First-principles data

## SnGeSSe3, two-dimensional crystal
DFT (PBEsol) results
frequency of the lowest Γ-point optical mode (negative values denote imaginary frequencies): 69.56 cm-1

## ThAu (space group Cmcm, orthorhombic)
r2SCAN meta-GGA results
ΔH_f: -0.7 eV/atom

## GeSi3O8 (space group P2/m, monoclinic)
PBE0@PBE results
calculated E_g^dir: 6.666 eV

## HfZrO4 (space group Cmmm, orthorhombic), uniaxial strain ε = +1.6% along [001]
GW (G0W0@PBE) results
calculated bandgap energy: 5.2 eV

## In2Al3NP4 (space group R3m, rhombohedral), pressurized to 4 GPa
DFT-LDA results
average volume per atom: 19 Å³/atom

## In6PAs5 (space group Pm, monoclinic), [001]–[100] shear strain: +4.5%
HSE06 hybrid DFT results
calculated E_g^dir: 0.417 eV

## TaNbC2 (space group Fd-3m, cubic)
rVV10 results
density of states within about 0.4 eV of the Fermi energy: 0.338 states/eV per atom

## LaLuCO (space group R3m, rhombohedral), uniaxial strain ε = +1.5% along [0001]
r2SCAN meta-GGA results
average volume per atom: 17 Å³/atom

## Cs2Pb2Br3I3 (space group Cmmm, orthorhombic), +1.5% isotropic strain within the (010) plane
PBE0@PBE results
calculated bandgap energy: 2.7 eV
expt.: Cs2Pb2Br3I3 (alloy, Pnma): band gap 2.17 eV (film, 295 K, optical absorption)

## In2SbP (space group P4mm, tetragonal)
PBE+D3(BJ) results
remark: doubtful
density of states within about 0.2 eV of the Fermi energy: 0.210 states/eV per atom

## BaSrHf2O6 (space group P4/mmm, tetragonal), +1% isotropic strain within the (100) plane
DFT (PBEsol) results
remark: doubtful
orientationally averaged effective hole mass (harmonic average): 1.194 m_e

## Cd4S2SeTe (space group P4mm, tetragonal)
optB88-vdW results
average volume per atom: 25 Å³/atom

## HfSi2 (space group Immm)
r2SCAN meta-GGA results
ΔH_f: -0.3 eV/atom

## hexagonal diamond Si (space group P63/mmc)
LAK results
average volume per atom: 20 Å³/atom
expt.: Si (Fd-3m): volume 20.02 Å³/atom (300 K, diffraction)

## AgAuCd2Sb2 (space group R3m)
DFT (PBE) results
density of states within about 0.2 eV of the Fermi energy: 0.301 states/eV per atom

## PdCd2Zn (space group Pmm2, orthorhombic)
revPBE results
density of states within about 0.2 eV of the Fermi energy: 0.338 states/eV per atom
average v_F: 9.219 10⁵ m/s

## H2MnO2 (space group C2/m, monoclinic), +2% [100] uniaxial strain, lateral dimensions fixed
LAK results
net magnetization: 0.0 μB per atom

## Mn3ZnN (space group Pm-3m, cubic), with the lattice vectors of Ni3ZnN
revPBE results
density of states within about 0.2 eV of the Fermi energy: 0.849 states/eV per atom
electron spin polarization in an energy window around E_F: -20.42 %
largest on-site spin moment: 1.488 Bohr magnetons
expt.: unstrained Mn3ZnN (cubic, Pm-3m): ordered moment 1 μB (for Mn, 4.2 K, Mn II site)

## Mg3FeF8 (space group Cmmm)
DFT (PBEsol) results
cell parameter a: 6.581 Å
unit-cell parameter b: 6.598 Å
lattice constant c: 6.240 Å
ρ_calc: 3.441 g/cm^3
avg. NN distance r_NN: 1.993 Å
distance from fluorine to the closest atom in its first coordination shell: 1.979 Å

## Sn4AsF4Cl (space group Cm, monoclinic), pressurized to 6 GPa
rev-vdW-DF2 results
cell parameter a: 8.792 Å
unit-cell parameter b: 7.258 Å
lattice constant c: 5.616 Å
ρ_calc: 6.131 g/cm^3
avg. NN distance r_NN: 2.325 Å
distance from arsenic to the closest atom in its first coordination shell: 2.718 Å

## VTe2, sheet, on the lattice of MoTe2
DFT (PBE) results
CBM depth below vacuum: 4.8 eV

## B2NP (space group P-6m2, hexagonal)
r²SCAN+D3(BJ) results
cell parameter a: 2.905 Å
lattice constant c: 7.223 Å
ρ_calc: 2.096 g/cm^3
avg. NN distance r_NN: 1.677 Å
distance from boron to the closest atom in its first coordination shell: 1.677 Å
distance from boron to the furthest atom in its first coordination sphere: 1.677 Å

## GeSiO4 (space group I-4, tetragonal)
PBE0@PBE results
calculated E_g^dir: 7.355 eV

## MgLiP (space group P-62m, hexagonal)
r2SCAN meta-GGA results
remark: doubtful: it includes the strain energy of another functional's geometry
ΔH_f: -0.8 eV/atom

## GeSiAs2O (space group Cc, monoclinic), -3.6% isotropic strain within the (100) plane
DFT-LDA results
orientationally averaged effective hole mass (harmonic average): 0.413 m_e

## SnMgSiGeN4 (space group Cm), +2% biaxial strain in the (001) plane
PET-OMAD-S (machine-learned potential) results
average volume per atom: 13 Å³/atom

## Cd4Se3Te (space group P3m1, trigonal), -2.4% isotropic strain within the (0001) plane
HSE06 hybrid DFT results
calculated E_g^dir: 0.767 eV

## NbVC2 (space group R-3m, rhombohedral)
PET-OMat-S (machine-learned potential) results
ΔH_f: -0.5 eV/atom

## KVAs (space group P4/nmm, tetragonal)
DFT (PBEsol) results
density of states within about 0.2 eV of the Fermi energy: 0.855 states/eV per atom

## MgTe (space group P6422)
MACE-MPA-0 (machine-learned potential) results
average volume per atom: 30 Å³/atom
expt.: MgTe (P63mc): volume 32.42 Å³/atom (diffraction)

## Rb5KCo2O5 (space group Cm)
PBE+U results
cell parameter a: 7.232 Å
unit-cell parameter b: 11.91 Å
lattice constant c: 6.998 Å
β (conventional cell): 96.10 °

## ScInN2 (space group P3m1, trigonal)
MACE-MPA-0 (machine-learned potential) results
Voigt–Reuss–Hill shear modulus: 44.86 GPa
Hill-averaged Young's modulus: 119.2 GPa
elastic modulus C11: 195.8 GPa
elastic modulus C12: 105.1 GPa
elastic modulus C13: 90.03 GPa
elastic modulus C33: 124.3 GPa